crystal & symmetry & theory & remark & result & experimental value \\
\hline
neodymia & R-3 & HSE & 4f levels left out & computed minimum vertical gap between the valence and conduction bands 5.12 eV; computed SOC-corrected band gap 5.07 eV & Nd2O3 (C-form, Ia-3): optical gap = 4.0 eV (film, 298 K, UV absorption edge); Nd2O3 (P-3m1): band gap = 4.4 eV (optical measurement) \\
indium(II) sulfide & I4/mcm & HSEsol & - & computed minimum vertical gap between the valence and conduction bands 0.46 eV; computed SOC-corrected band gap 0.44 eV; theoretical density 4.99 g/cm^3; energy above the lowest-energy combination of other phases 131 meV atom⁻¹ & InS (Pnnm): smallest direct gap = 2.45 eV (single crystal, 290 K, electroreflectance), density = 5.18 g/cm³; InS (orthorhombic, Pnnm): band gap = 2.07 eV (4.2 K) \\
Ba$_2$WRe$_2$O$_{12}$ & C2/c & r²SCAN & - & computed minimum vertical gap between the valence and conduction bands 3.84 eV & - \\
Ga4As3P & P-43m & HSE & - & computed minimum vertical gap between the valence and conduction bands 1.66 eV; computed SOC-corrected band gap 1.56 eV & Ga4As3P (alloy, F-43m): band gap = 1.72 eV (film, photoluminescence) \\
beta-diindium triselenide & R-3m & HSE & - & computed minimum vertical gap between the valence and conduction bands 1.01 eV; computed SOC-corrected band gap 0.56 eV & smallest direct gap = 1.16 eV (β, in the basal plane, 300 K, E perpendicular to c, absorption), band gap = 1.31 eV (β) \\
silver(I) iodide & P4/nmm & HSE06+D3 & - & computed minimum vertical gap between the valence and conduction bands 2.36 eV; computed SOC-corrected band gap 1.76 eV; theoretical density 6.75 g/cm^3; energy above the lowest-energy combination of other phases 32 meV atom⁻¹ & AgI (P63mc): band gap = 2.8 eV; AgI (wurtzite, P63mc): band gap = 2.8 eV (300 K); AgI (β): density = 5.67 g/cm³ (β form or βγ mixture at ordinary temperature) \\
Al2Zn4AgLiO8 & Pm & HSE & - & computed minimum vertical gap between the valence and conduction bands 2.94 eV; computed SOC-corrected band gap 2.61 eV & - \\
RbNbOBr$_4$ & C2 & HSE & - & computed minimum vertical gap between the valence and conduction bands 2.89 eV & - \\
Mg2Si2As3P & C2 & r2SCANh & - & computed minimum vertical gap between the valence and conduction bands 1.96 eV; theoretical density 3.31 g/cm^3; energy above the lowest-energy combination of other phases 2 meV atom⁻¹ & - \\
gallium orthophosphate & P2/c & HSE & - & computed minimum vertical gap between the valence and conduction bands 6.65 eV; theoretical density 3.39 g/cm^3; energy above the lowest-energy combination of other phases 12 meV atom⁻¹ & GaPO4 (P3121): band gap = 7.1 eV; GaPO4 (α-quartz homeotype, P3121): density = 3.57 g/cm³ (single crystal, 298 K) \\
Cd$_3$Zn$_7$Al$_4$Se$_{15}$ & P1 & r2SCANh & - & computed minimum vertical gap between the valence and conduction bands 2.92 eV; theoretical density 4.85 g/cm^3; energy above the lowest-energy combination of other phases 37 meV atom⁻¹ & - \\
MgTaIrZn & F-43m & HSE & - & computed minimum vertical gap between the valence and conduction bands 1.95 eV; computed SOC-corrected band gap 1.43 eV & - \\
post-perovskite CaPtO$_3$ & - & HSE & - & computed minimum vertical gap between the valence and conduction bands 3.21 eV; computed SOC-corrected band gap 3.14 eV & - \\
Na3Ga3As4O12 & F-43c & HSE & - & computed minimum vertical gap between the valence and conduction bands 5.32 eV & - \\
Ca$_3$B$_2$P$_4$ & C2/c & HSE & - & computed minimum vertical gap between the valence and conduction bands 1.24 eV & - \\
ScSnS$_2$Br & Pnma & HSE & - & computed minimum vertical gap between the valence and conduction bands 2.41 eV; computed SOC-corrected band gap 2.38 eV & - \\
Pb$_2$SiO$_5$ & C2/c & HSE & - & computed minimum vertical gap between the valence and conduction bands 2.90 eV & - \\
Ca2Ge7O16 & P-4b2 & HSE & - & computed minimum vertical gap between the valence and conduction bands 5.11 eV; computed SOC-corrected band gap 5.08 eV; theoretical density 4.65 g/cm^3; energy above the lowest-energy combination of other phases -15 meV atom⁻¹ & optical gap = 5.5 eV (powder, diffuse reflectance) \\
Pr$_2$SeS$_2$ & I-42d & HSE06+D3 & 4f levels left out & computed minimum vertical gap between the valence and conduction bands 2.32 eV; computed SOC-corrected band gap 2.13 eV & - \\
Cu$_2$SiTe$_2$Se & Cmc2$_1$ & HSE & - & computed minimum vertical gap between the valence and conduction bands 1.20 eV & - \\
Rb$_4$MgO$_3$ & P-1 & HSE & - & computed minimum vertical gap between the valence and conduction bands 2.80 eV; computed SOC-corrected band gap 2.72 eV & - \\
LiBe$_2$InTe$_4$ & I-4 & HSE & - & computed minimum vertical gap between the valence and conduction bands 2.04 eV; theoretical density 5.01 g/cm^3; energy above the lowest-energy combination of other phases 28 meV atom⁻¹ & - \\
lanthanum pyrosilicate & P2$_1$/c & HSE & - & computed minimum vertical gap between the valence and conduction bands 6.47 eV; theoretical density 5.14 g/cm^3; energy above the lowest-energy combination of other phases 11 meV atom⁻¹ & density = 4.85 g/cm³ (monoclinic) \\
V$_2$W$_4$O$_{17}$ & C2/m & r2SCANh & - & computed minimum vertical gap between the valence and conduction bands 3.06 eV; theoretical density 5.81 g/cm^3; energy above the lowest-energy combination of other phases 77 meV atom⁻¹ & - \\
La2Ti2O7 & Cmc21 & HSE & - & computed minimum vertical gap between the valence and conduction bands 4.71 eV; computed SOC-corrected band gap 4.54 eV; theoretical density 5.80 g/cm^3; energy above the lowest-energy combination of other phases 8 meV atom⁻¹ & La2Ti2O7 (P21): optical gap = 4.0 eV, density = 5.6 g/cm³; La2Ti2O7 (monoclinic perovskite, P21): band gap = 3.8 eV \\
MgBe$_2$S$_3$ & Cc & HSE & - & computed minimum vertical gap between the valence and conduction bands 4.38 eV & - \\
Ga$_2$SiO$_5$ & P2$_1$/m & HSE & - & computed minimum vertical gap between the valence and conduction bands 5.71 eV; theoretical density 4.30 g/cm^3 & - \\
SbAsS$_3$ & Pnma & HSE & - & computed minimum vertical gap between the valence and conduction bands 2.02 eV & - \\
LiCuGaAlS$_4$ & I-4 & HSE & - & computed minimum vertical gap between the valence and conduction bands 3.45 eV; computed SOC-corrected band gap 3.44 eV & - \\
CsGaAl$_2$Sb$_2$Se$_2$ & I-4m2 & r2SCAN+rVV10 & - & computed minimum vertical gap between the valence and conduction bands 0.82 eV & - \\
LaAlBr$_6$ & Pnna & HSE & - & computed minimum vertical gap between the valence and conduction bands 4.92 eV & - \\
HfLu3K3RbO7N & Pmn21 & r²SCAN & - & computed minimum vertical gap between the valence and conduction bands 3.45 eV & - \\